Within SG4, Ag3 Cu3 In2 (R-3m) (superlattice with 1/1 periodicity) is found to have a ΔE<sub>f</sub> of 0.03 eV atom⁻¹. Al1 Ga1 Os8 (P4/m) (superlattice with 1/1 periodicity) was studied in PET-MAD-S 1.6 (machine-learned potential), where its ΔE<sub>f</sub> equals 0.13 eV atom⁻¹. IrGe (Pnma) was studied in DFT-PBEsol, where its ΔE<sub>f</sub> equals -0.33 eV atom⁻¹. Experimentally, it has a formation enthalpy of -66.21 kJ/mol (direct synthesis calorimetry). Within PET-MAD-S 1.6 (machine-learned potential), Al1 Nb1 W2 (P4/mmm) is found to have a ΔE<sub>f</sub> of 0.05 eV atom⁻¹. L21 Co<sub>2</sub>FeGa was studied in PET-OMat-S (machine-learned potential), where its ΔE<sub>f</sub> equals -0.22 eV atom⁻¹. Measurements on it find a formation enthalpy of -103 kJ/mol (give or take 0.027, at 298 K, by direct synthesis calorimetry). Mn1 Ni5 (Amm2) was studied in r2SCAN+rVV10 (remark: doubtful: it includes the strain energy of another functional's geometry), where its ΔE<sub>f</sub> equals -0.06 eV atom⁻¹. Within SevenNet-l3i5 (machine-learned potential), WPt2Co (Cmcm) is found to have a ΔE<sub>f</sub> of -0.23 eV atom⁻¹. Within DFT (r2SCAN), CrIrCo (P21/m) is found to have a ΔE<sub>f</sub> of 0.07 eV atom⁻¹. Within DFT (LDA), Hf1 Nb1 S2 Te2 (P3m1) is found to have a ΔE<sub>f</sub> of -1.00 eV atom⁻¹. Al6N3P2As (Pm) was studied in hybrid DFT (HSE06) (remark: doubtful: it includes the strain energy of another functional's geometry), where its ΔE<sub>f</sub> equals -0.83 eV atom⁻¹. Pt1 Ti3 (Pm-3n) was studied in MACE-MPA-0 (machine-learned potential), where its ΔE<sub>f</sub> equals -0.67 eV atom⁻¹. Within optPBE-vdW, vanadium digermanide (I4/mmm) is found to have a ΔE<sub>f</sub> of -0.06 eV atom⁻¹. As1 Bi1 Lu4 Sb2 (R-3m) (superlattice with 1/1 periodicity) was studied in hybrid DFT (HSE06), where its ΔE<sub>f</sub> equals -1.25 eV atom⁻¹. SrLiP (P-6m2) was studied in DFT (r2SCAN), where its ΔE<sub>f</sub> equals -1.07 eV atom⁻¹. Si2 Ta1 Ti1 (P2<sub>1</sub>/m) (superlattice with 4/4 periodicity) was studied in DFT (LDA) (remark: doubtful: it includes the strain energy of another functional's geometry), where its ΔE<sub>f</sub> equals -0.68 eV atom⁻¹. Al2 Ni2 Ti1 (R3m) was studied in optPBE-vdW (remark: doubtful: it includes the strain energy of another functional's geometry), where its ΔE<sub>f</sub> equals -0.29 eV atom⁻¹.